ScBiAl2O6 (P4/mmm) / MACE-MPA-0 (machine-learned potential) (remark: without LO-TO splitting) / highest optical phonon frequency at Γ 848 cm⁻¹
Pt2CuAl (P4/mmm, tetragonal), uniaxial strain ε = +3.6% along [001] / EAM (force field) (remark: doubtful: it relaxed to a cell whose proportions differ from the given one's by over 8%; without LO-TO splitting) / highest optical phonon frequency at Γ 295 cm⁻¹
Al2AsSb (P3m1) / PET-OMat-S (machine-learned potential) (remark: without LO-TO splitting) / highest optical phonon frequency at Γ 343 cm⁻¹
Co2CuAl3 (C2/m, monoclinic) / EAM (force field) (remark: doubtful: it relaxed to a cell whose proportions differ from the given one's by over 8%; without LO-TO splitting) / highest optical phonon frequency at Γ 311 cm⁻¹
In2Ga3Sb3N8 (Pm) / PET-OMAD-S (machine-learned potential) (remark: without LO-TO splitting) / highest optical phonon frequency at Γ 759 cm⁻¹
ordered Sn0.5Si0.5C (P-4m2, tetragonal), in the GeSiC2 lattice / PBE (remark: without LO-TO splitting) / highest optical phonon frequency at Γ 838 cm⁻¹
Cs2AuInBr6 (Fm-3m, cubic) / PBE (remark: without LO-TO splitting) / highest optical phonon frequency at Γ 141 cm⁻¹
CaBi2O4 (Imma) / PBE (remark: without LO-TO splitting) / highest optical phonon frequency at Γ 504 cm⁻¹
Pb3Zr2HfO9 (Pm, monoclinic) / MACE-MPA-0 (machine-learned potential) (remark: without LO-TO splitting) / highest optical phonon frequency at Γ 712 cm⁻¹
CuO (P42/mmc), -1.5% biaxial strain in the (001) plane / PET-OMAD-S (machine-learned potential) (remark: without LO-TO splitting) / highest optical phonon frequency at Γ 528 cm⁻¹ [measured: unstrained CuO (monoclinic tenorite, C2/c): highest zone-centre phonon = 633.5 cm⁻¹ (powder, in situ Raman)]
1T-PtSe2 (P-3m1, trigonal), (0001) in-plane biaxial strain of +2% / PBE+D3(BJ) (remark: without LO-TO splitting) / highest optical phonon frequency at Γ 211 cm⁻¹
hcp Li (P63/mmc) / optB88-vdW (remark: without LO-TO splitting) / highest optical phonon frequency at Γ 318 cm⁻¹
Ag2PbAsI (P3m1) / PBE (remark: without LO-TO splitting) / highest optical phonon frequency at Γ 179 cm⁻¹
α-Mg3Sb2 / PW91 (remark: without LO-TO splitting) / highest optical phonon frequency at Γ 235 cm⁻¹
AlN (F-43m) / r2SCAN (remark: without LO-TO splitting) / highest optical phonon frequency at Γ 663 cm⁻¹ [measured: AlN (F-43m): highest zone-centre phonon = 646 cm⁻¹ (film, infrared spectroscopic ellipsometry)]
Ta3Al (Pm-3n, cubic) / EAM (force field) (remark: without LO-TO splitting) / highest optical phonon frequency at Γ 240 cm⁻¹